Within PET-OMat-S (machine-learned potential), Ir2CuAl (P4/mmm) is found to have a shear modulus (Hill average) of 96.62 GPa, a Young's modulus (Hill average) of 253.8 GPa, an elastic constant C11 of 385.1 GPa, an elastic constant C12 of 113.0 GPa, an elastic constant C13 of 183.9 GPa and an elastic constant C33 of 306.8 GPa. V2CrRu9 (P4/mmm) was studied in r²SCAN, where its bulk modulus equals 305 GPa. Within LDA, rock-salt GaTe (Fm-3m) (at 2 GPa) is found to have a density of states within about 0.2 eV of the Fermi level of 0.359 states/eV per atom and a mean Fermi velocity of 12.56 10⁵ m/s. PdGeS3 (C2/m) was studied in r2SCAN+rVV10, where its theoretical band gap equals 1.32 eV. Within r²SCAN, Mg2PN3 (Cmc21) (+1.2% biaxial strain in the (100) plane) is found to have a hole mass (harmonic mean over directions) of 1.178 m_e, an energy relative to the unstrained cell of 2.691 meV/atom and a mean in-plane stress, positive in tension of 3.604 GPa. Within r²SCAN, HfTaW2O8 (C2/m) is found to have a theoretical band gap of 0.00 eV. Cr3Co (Pm-3n) was studied in PBEsol, where its lowest optical phonon at the zone centre (negative if imaginary) equals 148.6 cm⁻¹. Within WC, Co3Ni (P-6m2) (at 8 GPa) is found to have a density of states within about 0.2 eV of the Fermi level of 0.940 states/eV per atom, a mean Fermi velocity of 3.084 10⁵ m/s, a spin polarisation near the Fermi level of -65.73 %, a largest spin moment on one atom of 1.618 μB and an orbital moment of the most magnetic element of 0.075 μB. CaSn2Te3 (P-3m1) (+2% biaxial strain in the (0001) plane, other dimensions held) was studied in PET-OMat-S (machine-learned potential), where its energy relative to the unstrained cell equals 6.855 meV/atom and its mean in-plane stress, positive in tension equals 1.576 GPa. Within r²SCAN, CrSi2 (P4/mmm) (remark: not the ground state) is found to have a net moment of 0.61 μB per atom. Within HSE06, NiGeO3 (R32) (R32 order with 75% unlike pairs) is found to have a volume of 9.5 Å³ per atom. MoPtGe (Pnma) was studied in PBEsol (remark: without LO-TO splitting), where its top optical phonon equals 274 cm⁻¹. wurtzite CdS (+0.5% uniaxial strain along [1-100]) was studied in PBEsol, where its hole mass (harmonic mean over directions) equals 0.344 m_e, its energy relative to the unstrained cell equals 0.058 meV/atom and its uniaxial stress, positive in tension equals 0.250 GPa. Experiment gives unstrained CdS (P63mc) a hole mass of 0.8 m_e (density-of-states). MgZrNi2 (P4/mmm) (P4/mmm order with 33% unlike pairs) was studied in r²SCAN, where its density of states within about 0.4 eV of the Fermi level equals 0.653 states/eV per atom. Within r²SCAN, LaScGeN2O2 (P3m1) is found to have an energy of formation of -1.84 eV per atom. alpha-Fe (-1.6% uniaxial strain along [111]) was studied in WC, where its theoretical band gap equals 0.00 eV. In experiments on unstrained Fe (Im-3m), the band gap is 0 eV (a metal, no gap).